DFT results

lanthanum yttrium lutetium oxide (La2YLuO6) (P3m1) by HSE06 → calculated direct band gap 5.180 eV
B1 PbTe by PBEsol → Poisson's ratio νH in the Hill approximation 0.247, longitudinal wave speed cL in a polycrystal 3.135 km s⁻¹, polycrystalline transverse sound velocity 1.818 km s⁻¹, Debye temperature from elastic constants 186.7 K; vs observed: Poisson's ratio = 0.26, longitudinal speed of sound = 2807 m/s, transverse speed of sound = 1559 m/s, or 1.559 km/s, Debye temperature = 125 K (cubic, single crystal)
In6Te3Se2S (Cm), applied [010]–[001] shear of +2.25% by PBE+D3(BJ) → elastic strain energy 0.435 meV per atom, shear stress 0.197 GPa
Ti2Te3S, sheet, -1.5% biaxial strain in its plane by PET-OMat-S (machine-learned potential) → elastic strain energy 3.803 meV per atom, mean in-plane 2D stress (positive = tensile) -1.076 N/m
lead cadmium tantalum phosphide (Pb3CdTaP4) (P-43m), under 8 GPa by PBE → average DOS within approximately ±0.2 eV of the Fermi level 0.533 states/eV per atom
scandium bismuth aluminum oxide (ScBi2AlO6) (R3) by SevenNet-l3i5 (machine-learned potential) → C44 50.15 GPa, Poisson's ratio νH in the Hill approximation 0.339, longitudinal wave speed cL in a polycrystal 5.327 km s⁻¹, polycrystalline transverse sound velocity 2.627 km s⁻¹, Debye temperature from elastic constants 369.9 K
GeSi2O6 (C2) by SevenNet-l3i5 (machine-learned potential) → volume per atom 13.6 A^3/atom
GeMoO5 (Pmn21) by r²SCAN → average DOS within approximately ±0.4 eV of the Fermi level 0.139 states/eV per atom
tantalum tungsten selenide (TaWSe4) (C2/m), under biaxial strain of +1.5% in the (100) plane by PBE+D3(BJ) → calculated bandgap energy 0.00 eV
NbSe2, sheet, +2.4% uniaxial strain in its plane, at right angles to a shortest lattice vector by rSCAN → E_vac − EF 5.72 eV
palladium boride (Pd5B) (I4/mmm), -1.2% [110] uniaxial strain by PBE → mean strain normal to the load axis 0.410 %
Sn2KAsBr2 (P-6m2), applied [0001]–[11-20] shear of +3.6% by r²SCAN → elastic strain energy 2.133 meV per atom, shear stress 0.614 GPa
Cs2SnClI5 (I4mm) by revPBE → volume per atom 53.5 A^3/atom
Cd4SiS6 (Cc), applied [010]–[001] shear of +3% by HSE06@PBE → calculated direct band gap 2.506 eV; vs observed: unstrained Cd4SiS6 (monoclinic, Cc): band gap = 2.75 eV
cubic GeSe, under 2 GPa by WC → volume per atom 21.0 A^3/atom; vs observed: GeSe (Pnma) at ambient pressure: volume = 22.57 Å³/atom (diffraction)
scandium aluminum arsenide (Sc2AlAs3) (P-6m2) by PBE+rVV10L → average DOS within approximately ±0.2 eV of the Fermi level 0.198 states/eV per atom